Calculated properties

Stillinger-Weber (force field) gives ordered Cd$_{0.4}$Zn$_{0.6}$S$_{0.4}$Se$_{0.6}$ (R3m) (-2% biaxial strain in the (11-20) plane) a volume of 22.9 Å^3/atom.

DFT-LDA gives Al$_{2}$MgSrZn (Imm2) a volume of 21.5 Å^3/atom.

r2SCAN meta-GGA gives As$_{7}$BGa$_{5}$In (R3m) a volume of 22.3 Å^3/atom.

rVV10 predicts that 1T-NbTe$_{2}$ (+1.5% uniaxial strain along [11-20]) has a volume of 28.1 Å^3/atom. When unstrained NbTe2 (C2/m) is measured, the volume is 26.20 Å³/atom (diffraction).

GFN1-xTB (tight binding) predicts that B$_{3}$GaN$_{2}$P$_{2}$ (Imm2) has a volume of 13.5 Å^3/atom.

HSE03 predicts that MnP-type NiSi (Pnma) has a volume of 11.8 Å^3/atom. Experimentally, NiSi (Pnma) has a volume of 12.09 Å³/atom (diffraction).

DFT-LDA predicts that Ga2At3 (I41/amd) has a volume of 34.7 Å^3/atom.

rVV10 predicts that ordered ZrTe$_{2}$Se$_{0.5}$S$_{0.5}$ (Pm) has a volume of 27.5 Å^3/atom.

PET-OMat-S (machine-learned potential) gives GaMg$_{2}$N$_{4}$P (Pmn2$_{1}$) a volume of 11.3 Å^3/atom.

r2SCAN meta-GGA gives ordered SnS$_{0.8}$Se$_{0.2}$ (I4/mmm) a volume of 25.0 Å^3/atom.

DFT (PBEsol) predicts that OSr (P6$_{3}$mc) has a volume of 21.2 Å^3/atom. Experiment gives OSr (Fm-3m) a volume of 14.99 Å³/atom (diffraction).

optPBE-vdW gives B2NAs (P-4m2) (+1.6% uniaxial strain along [001]) a volume of 9.9 Å^3/atom.

DFT (PBEsol) gives AuMgZn$_{2}$ (I4/mmm) a volume of 15.5 Å^3/atom.

Hartree-Fock predicts that Ga$_{2}$Se$_{3}$ (Cm) has a volume of 31.0 Å^3/atom. Experiment gives Ga2Se3 (Cc) a volume of 24.56 Å³/atom (diffraction).

SevenNet-l3i5 (machine-learned potential) predicts that CdPb$_{3}$S$_{6}$Sn$_{2}$ (C2/m) has a volume of 25.9 Å^3/atom.

PET-OMAD-S+D3(BJ) (machine-learned potential) predicts that AgAuCl$_{4}$ (C2/c) (+2% biaxial strain in the (001) plane) has a volume of 22.5 Å^3/atom. Measurements on unstrained AgAuCl4 (C2/c) find a volume of 24.88 Å³/atom (diffraction).

mBEEF gives Pb2Ge3Si3 (Amm2) a volume of 25.6 Å^3/atom.

r2SCAN meta-GGA predicts that Cu3ZnGa2 (P4/mmm) has a volume of 13.0 Å^3/atom.

DFT (PBEsol) gives Ni$_{2}$SbSn (P$\bar{6}$m2) a volume of 16.7 Å^3/atom.

r2SCAN meta-GGA gives Cu$_{2}$InTa (Fm$\bar{3}$m) a volume of 15.3 Å^3/atom.

r2SCAN meta-GGA predicts that ordered AlAs$_{0.2}$Sb$_{0.8}$ (R3m) (+1% uniaxial strain along [1-100]) has a volume of 28.3 Å^3/atom.

r2SCAN+rVV10 predicts that F$_{8}$MgNbO$_{2}$V (Cm) has a volume of 14.6 Å^3/atom.

PET-OMAD-S (machine-learned potential) gives NbSi$_{2}$Ta$_{2}$Zr (I4mm) a volume of 17.1 Å^3/atom.

PET-OMat-S (machine-learned potential) gives tetrarooseveltite (AsBiO$_{4}$) (-1.5% biaxial strain in the (110) plane) a volume of 12.9 Å^3/atom. Experimentally, unstrained AsBiO4 (I41/a) has a volume of 12.58 Å³/atom (diffraction).